With PET-OMat-S (machine-learned potential), we obtain for BaPbSr2Hf4O12 in I4/mmm (-0.5% biaxial strain in the (001) plane) a volume of 14 Å^3/atom. Calculations on Bi3Te2Se in P3m1 (-0.8% biaxial strain in the (0001) plane) with PBE+D3(BJ) yield a volume of 32 Å^3/atom. With GGA-PBE, we obtain for CaTiO3 in R3m a volume of 12 Å^3/atom. In the lab, CaTiO3 (Pnma) shows a volume of 11.17 Å³/atom (diffraction). Calculations on CrMo$_2$N$_3$ in P$\bar{6}$m2 with PET-OMat-S (machine-learned potential) yield a volume of 10 Å^3/atom. Calculations on Al$_4$Cu$_2$NiAg in Pmmm with PET-OMat-S (machine-learned potential) yield a volume of 14 Å^3/atom. With MACE-MPA-0 (machine-learned potential), we obtain for AgNaO in I4/mmm a volume of 18 Å^3/atom. As measured, it has a volume of 17.43 Å³/atom (diffraction). With GGA-PBEsol, we obtain for SnGeSi6 in Pm (-0.75% uniaxial strain along [010]) a volume of 22 Å^3/atom. Calculations on 3R-MoS2 in R3m with optB88-vdW yield a volume of 18 Å^3/atom. In the lab, it shows a volume of 17.61 Å³/atom (diffraction). Calculations on Ru$_5$W$_2$Ta$_3$ in P2/m (-2% biaxial strain in the (001) plane) with GGA-PBE yield a volume of 15 Å^3/atom. With PET-OMat-S (machine-learned potential), we obtain for ZnAg$_2$GeS$_4$ in I$\bar{4}$ a volume of 22 Å^3/atom. Calculations on AuCd in P-6m2 with GGA-PBEsol yield a volume of 18 Å^3/atom. In experiments on AuCd (Pm-3m), the volume is 18.30 Å³/atom (diffraction). Calculations on CrKSe$_2$ in R$\bar{3}$m (+1.5% biaxial strain in the (0001) plane) with MACE-MPA-0 (machine-learned potential) yield a volume of 24 Å^3/atom. With LDA, we obtain for WNbS$_2$Se$_2$ in P3m1 a volume of 19 Å^3/atom. With optB88-vdW, we obtain for 6H-GeC in P63mc (started as P63mc (form 1)) a volume of 12 Å^3/atom. With MACE-MPA-0 (machine-learned potential), we obtain for Ti4Ga3Al in Pmmm a volume of 16 Å^3/atom. Calculations on WTiCN in R3m with PW91 yield a volume of 10 Å^3/atom.